First-principles data

As measured, K2Sn2S5 (C2/c) has a band gap of 2.36 eV (monoclinic). K$_2$Sn$_2$S$_5$ (#15) (on the r2SCAN+rVV10 structure) was studied in CAM-B3LYP, where its calculated E$_g$ equals 4.95 eV.
monoclinic neodymium dititanate (#4) was studied in PBE0 (remark: 4f levels left out), where its calculated E$_g$ equals 5.38 eV.
In experiments on Na2Ga2GeS6 (Fdd2), the band gap is 3.1 eV. Within HSE06, Na2Ga2GeS6 (Fdd2) (on the r2SCAN structure) is found to have a calculated E$_g$ of 3.86 eV.
Within r²SCAN0, lithium azide (#12) is found to have a calculated E$_g$ of 6.20 eV.
Experiment gives BiO(IO3) (Pca21) an optical gap of 3.13 eV (orthorhombic, powder, 298 K, indirect, UV-vis diffuse reflectance). bismuth oxyiodate (#29) was studied in r²SCAN0, where its calculated E$_g$ equals 4.83 eV.
Ba2GdInTe5 (Cmc21) was studied in HSE06, corrected for spin-orbit coupling, where its calculated E$_g$ equals 1.17 eV.
Within HSE06 with spin-orbit coupling, sulvanite-type copper niobium sulfide (on the r2SCAN structure) is found to have a calculated E$_g$ of 2.60 eV.
When AgSbO3 (Fd-3m) is measured, the band gap is 2.3 eV (powder, spectroscopic ellipsometry). cubic pyrochlore silver antimonate (on the r2SCAN structure) was studied in HSE06 with spin-orbit coupling, where its calculated E$_g$ equals 2.00 eV.
As measured, DyVO4 (I41/amd) has a band gap of 3.65 eV (powder, diffuse reflectance). DyVO4 (I41/amd) (on the r2SCAN structure) was studied in PBE0 (remark: 4f levels left out), where its calculated E$_g$ equals 5.25 eV.
Measurements on CsGeB3O7 (Pna21) find a band gap of 5.76 eV. Within LC-ωPBE, CsGeB3O7 (Pna21) (on the r2SCAN structure) is found to have a calculated E$_g$ of 12.48 eV.
When LiI (Fm-3m) is measured, the band gap is 6.1 eV (NaCl structure). Within revPBE, LiI (Fm-3m) is found to have a calculated E$_g$ of 4.20 eV.
As measured, Zr3N4 (I-43d) has a band gap of 1.6 eV (cubic (c-Zr3N4)). Within HSE06, c-Zr3N4 (I-43d) (on the r2SCAN structure) is found to have a calculated E$_g$ of 1.55 eV.
Within rev-vdW-DF2, tolbachite (copper(II) chloride) is found to have a calculated E$_g$ of 0.38 eV.
In the lab, CsSc(SeO3)2 (Pnma) shows an optical gap of 5.2 eV (298 K, UV-vis diffuse reflectance). CsSc(SeO3)2 (Pnma) (on the r2SCAN structure) was studied in CAM-B3LYP, where its calculated E$_g$ equals 9.05 eV.
As measured, MnPSe3 (R-3) has an optical gap of 2.27 eV (at an unstated temperature, by optical absorption). manganese phosphorus triselenide (#148) was studied in HSE06+D3 (remark: D3 may have made this false), where its calculated E$_g$ equals 2.40 eV.
Within PBE+U, iseite (Mn$_2$Mo$_3$O$_8$) (remark: it relaxed far from the starting structure) is found to have a calculated E$_g$ of 1.42 eV.
Experimentally, MgSiP2 (I-42d) has a band gap of 2.2 eV. Within HSE06 with spin-orbit coupling, chalcopyrite magnesium silicon phosphide (#122) (on the r2SCAN structure) is found to have a calculated E$_g$ of 2.00 eV.
Measurements on ZrGeTe4 (Cmc21) find a band gap of 0.5 eV (photoresponse onset). Within G₀W₀@r²SCAN, ZrGeTe$_4$ (#36) (on the r2SCAN+rVV10 structure) is found to have a calculated E$_g$ of 0.81 eV.
Ba$_3$P$_3$O$_{10}$Cl (#29) (on the r2SCAN structure) was studied in PBE0, where its calculated E$_g$ equals 7.79 eV.
Measurements on Ba4Ge3S9Cl2 (P63) find a band gap of 2.91 eV (hexagonal). Ba$_4$Ge$_3$S$_9$Cl$_2$ (#173) was studied in revPBE, where its calculated E$_g$ equals 2.59 eV.
Measurements on LiInS2 (Pna21) find a band gap of 3.57 eV (orthorhombic). Within DD-RSH-CAM with spin-orbit coupling, beta-NaFeO2-type lithium thioindate (on the r2SCAN structure) is found to have a calculated E$_g$ of 4.09 eV.
iron(II) iodide (#164) was studied in HSE06, where its calculated E$_g$ equals 2.94 eV.
Experimentally, ThO2 (Fm-3m) has a band gap of 5.4 eV (fluorite (cubic), single crystal, spectroscopic ellipsometry). Within r²SCANh, thorium dioxide (#225) is found to have a calculated E$_g$ of 5.82 eV.
Experimentally, CuSbS2 (Pnma) has a band gap of 1.5 eV (direct, p-type). chalcostibite copper antimony disulfide (#62) (on the r2SCAN+rVV10 structure) was studied in DD-r²SCANH with spin-orbit coupling, where its calculated E$_g$ equals 1.45 eV.
When KYbSiS4 (monoclinic) is measured, the band gap is 2.34 eV (single crystal). KYbSiS$_4$ (#4) was studied in MS2, where its calculated E$_g$ equals 0.25 eV.
In the lab, Pb2NbO2(SeO3)2Cl (monoclinic) shows a band gap of 3.67 eV. Pb$_2$NbO$_2$(SeO$_3$)$_2$Cl (#4) (on the r2SCAN structure) was studied in G₀W₀@r²SCAN, plus r²SCAN's shift by spin-orbit coupling, where its calculated E$_g$ equals 4.39 eV.
When MoO3 (Pnma) is measured, the band gap is 3.2 eV (orthorhombic alpha-MoO3). Within r²SCANh, orthorhombic molybdenum trioxide (on the r2SCAN+rVV10 structure) is found to have a calculated E$_g$ of 3.08 eV.
When Bi4GeTe7 (P-3m1) is measured, the band gap is 0.21 eV (electrical resistivity). Within HSEsol, Bi4GeTe7 (P-3m1) is found to have a calculated E$_g$ of 0.88 eV.
Within HSE06, strontianite (SrCO3) (Pnma) is found to have a calculated E$_g$ of 6.48 eV.
Within r²SCANh, osmium ditelluride (#205) is found to have a calculated E$_g$ of 0.56 eV.
calcium metavanadate (#12) (on the r2SCAN structure) was studied in PBEsol with its own U and V, where its calculated E$_g$ equals 4.07 eV.
Experimentally, CdCl2 (R-3m) has a band gap of 6.4 eV (single crystal, near-normal-incidence reflectance). Within r²SCAN+rVV10, cadmium chloride (#166) is found to have a calculated E$_g$ of 4.11 eV.